When GaInP2 (P3m1, no. 156) (6 GPa) is calculated with revTPSS, the volume per atom is 21.4 Å³ per atom.
When AlGaN2 (Pmc21, no. 26) is calculated with PBE+D4, the volume per atom is 10.9 Å³ per atom.
When As2O7Zn2 (C2/m, no. 12) is calculated with GGA-PBEsol, the volume per atom is 11.8 Å³ per atom. When As2O7Zn2 (C2/c) is measured, the volume is 12.13 Å³/atom (240 K, diffraction).
When B2 AuCs (8 GPa) is calculated with GGA-PBEsol, the volume per atom is 27.9 Å³ per atom. In the lab, AuCs (Pm-3m) at ambient pressure shows a volume of 38.60 Å³/atom (293 K, diffraction).
We ran CHGNet 0.3.0 (machine-learned potential) on Al3CoCu (P3m1, no. 156) ((11-20) in-plane biaxial strain of -2%) and found that its volume per atom is 13.9 Å³ per atom.
We ran PBE+D3(BJ) on Se (P3121, no. 152) (1.5 GPa) and found that its volume per atom is 23.0 Å³ per atom. Experimentally, Se (P3121) at ambient pressure has a volume of 26.10 Å³/atom (diffraction).
When CaAl2Si2-type As2BaMg2 is calculated with GGA-PBE, the volume per atom is 27.5 Å³ per atom.
When Rh5B4 (P63/mmc) (at 10 GPa) is calculated with PET-OMat-S (machine-learned potential), the volume per atom is 10.5 Å³ per atom. Experiment gives Rh5B4 (P63/mmc) at ambient pressure a volume of 10.72 Å³/atom (diffraction).
We ran AM05 on SrAg5 (P6/mmm) and found that its volume per atom is 21.3 Å³ per atom. Experimentally, it has a volume of 21.29 Å³/atom (diffraction).
We ran r2SCAN+rVV10 on NiPS3 (C2/m, no. 12) ((001) in-plane biaxial strain of +1%) and found that its volume per atom is 18.7 Å³ per atom.
We ran GGA-PBEsol on C (Ia-3, no. 206) and found that its volume per atom is 5.5 Å³ per atom. In experiments on C (Fd-3m), the volume is 5.67 Å³/atom (313 K, diffraction).
When CoTi (Pm-3m, no. 221) (4 GPa) is calculated with EAM (force field), the volume per atom is 13.8 Å³ per atom.